Calculated properties

When cubic aluminium arsenide is calculated with GGA-PBEsol, the static dielectric constant κ is 11.5. Experiment gives it a static permittivity of 10.06 (300 K).
When hafnium(IV) silicate (space group P2$_1$/m, #11) (in the unit cell of HfTiO$_4$) is calculated with GGA-PBE, the static dielectric constant κ is 14.9. Measurements on unstrained HfSiO4 (amorphous) find a static permittivity of 11.
We ran GGA-PBEsol on fluorite-type strontium difluoride ((001)-plane biaxial strain: -0.75%) and found that its static dielectric constant κ is 6.9. Experimentally, unstrained SrF2 (fluorite, Fm-3m) has a static permittivity of 6.5 (298 K).
When stannic sulfide (space group I-42d, #122) ((001)-plane biaxial strain: +2.4%) is calculated with GGA-PBE, the static dielectric constant κ is 8.6. In the lab, unstrained SnS2 (P-3m1) shows a static permittivity of 6.2 (along c).